Calculated properties

When Mn₂ZnAs₂ in C2/m is calculated with r2SCAN+rVV10, averaged at 300 K, the average hole effective mass is 0.88 m0. When Mg₂PtCu in Fm3̄m is calculated with GGA-PBEsol, the mass per unit volume is 8.39 g/cc and the total density of states (TDOS) at E_F is 0.32 per eV per atom. When Cs2SnS3 in Cmcm is calculated with r2SCAN+rVV10, the static dielectric constant is 10.4. We ran the Bethe-Salpeter equation (on r2SCAN's bands) on M-type lutetium tantalate and found that its total oscillator strength density of the lowest-lying bright exciton is 0.60 per nm³, its singlet–triplet energy gap ΔE_ST is 112.1 meV, its lowest singlet exciton binding energy from the Bethe–Salpeter equation is 0.954 eV and its energy of the first bright exciton relative to the lowest singlet exciton is 459 meV. We ran r2SCAN+rVV10 on LiMgPO4 in Pna21 and found that its magnetization M is 0.00 Bohr magnetons per atom. When TiCu₂P₂ in P3̄m1 is calculated with r²SCAN, the phonon-limited resistivity at 300 K along the most conductive direction (r2SCAN) is 20.71 uOhm cm, the resistivity ratio of the least conductive to the most conductive direction at the r2SCAN level is 1.9, the Ziman resistivity ρ_e-ph at T = 77 K (r²SCAN) is 3.39 uOhm cm, the r2SCAN phonon-limited TCR at 300 K is 0.39 % per K, the τ_Drude (300 K, r2SCAN) is 26.4 fs and the ħω_p (r²SCAN) is 2.47 eV. When AgSr₃BiO₆ in R3̄c is calculated with a learned potential, which relaxed it where DFT didn't, the volume of the structure optimised with an ML potential alone is 15.16 Å^3/atom, the formation energy (MLIP relaxation, no DFT) is -2.122 eV atom⁻¹ and the E_hull (ML potential only, no DFT relaxation) is -10 meV/atom. We ran r²SCAN on NiP₂ (nickel diphosphide) in P2₁/c and found that its V/N is 14.0 Å^3/atom. When NiP2 (C2/c) is measured, the volume is 14.59 Å³/atom (diffraction). We ran r²SCAN on PaO (protactinium monoxide) in Fm3̄m and found that its V/N is 14.9 Å^3/atom. Experiment gives PaO (Fm-3m) a volume of 15.26 Å³/atom (diffraction). When chalcopyrite copper aluminum disulfide is calculated with GGA-PBEsol, the V/N is 18.1 Å^3/atom. In experiments on CuAlS2 (I-42d), the volume is 18.38 Å³/atom (diffraction). When Li2SeCl6 in P-31m is calculated with r2SCAN+rVV10, the calculated E_g is 2.53 eV. When Mg2IrSi in P63/mmc is calculated with phonons alone in r2SCAN, at 300 K, the electron mean free path λ at 300 K (r2SCAN) is 24.0 nm. When BiTaO₄ (bismuth tantalate) in C2/c is calculated with HSE (remark: without LO-TO splitting), the highest-frequency Γ mode without LO–TO splitting is 914 cm-1. We ran r2SCAN, of the electrons alone, at long wavelengths on Li₂ZnSiTe₄ in I4̄2m and found that its linear birefringence is 0.141 and its n is 2.556. We ran PET-OMat, Reuss's bound at 300 K (on a structure that the potential relaxed and DFT didn't) on VOsSb in F4̄3m and found that its K_R (300 K, MLIP) is 167 GPa. We ran optB86b-vdW on TeI (tellurium monoiodide) in R3̄m and found that its formation energy per atom is -0.07 eV atom⁻¹. As measured, TeI (α, P-1) has a formation enthalpy of -7.95 kJ/mol (298.15 K, vapour pressure). When Cs3NaTiO4 in Pnma (temperature: 300) is calculated with Boltzmann equation in r2SCAN, the r2SCAN BTE lattice thermal conductivity at 300 K, averaged over x, y and z is 0.53 W/mK, the minimum principal component of κ_ph(300 K) from the BTE at the r²SCAN level is 0.48 W/mK, the κ_L,max/κ_L,min at 300 K (r2SCAN, BTE) is 1.19, the mean phonon Γ/ω (r2SCAN, 300 K) is 6.8 % and the proportion of the phonon thermal conductivity due to interband tunnelling at 300 K in r2SCAN is 46 %. When TeO₂ (tellurium dioxide) in Fdd2 is calculated with HSE, the calculated E_g^dir is 5.18 eV. Measurements on TeO2 (alpha-TeO2 (paratellurite), P41212) find a smallest direct gap of 3.79 eV (powder, diffuse reflectance spectroscopy). We ran HSE on MnPtO₃ in R3c and found that its calculated E_g^dir is 1.57 eV. We ran r²SCAN on PbCu2O2 in C2/c and found that its largest principal effective mass of holes is 5.11 m0, its splitting between the top two valence bands at the VBM is 0.28 eV, its closest approach in energy of the next band to the lowest conduction band in the vicinity of the CBM is 0.89 eV and its minimum VB1–VB2 splitting over states near the VBM is 0.17 eV. When CsPd₆B₂ in P3̄1m is calculated with r²SCAN, the mass per unit volume is 7.08 g/cc, the energy above the convex hull of competing phases is 135 meV/atom, the energy of cohesion is 4.29 eV atom⁻¹ and the total density of states (TDOS) at E_F is 0.30 per eV per atom. We ran HSE on InGaO₃ in R3̄ and found that its formation energy per atom is -1.75 eV atom⁻¹. We ran vdW-DF-cx on γ-gallium selenide and found that its magnetization M is 0.00 Bohr magnetons per atom. We ran r2SCAN+rVV10, averaged at 300 K on chalcopyrite AgAlSe2 in I-42d and found that its average hole effective mass is 1.13 m0.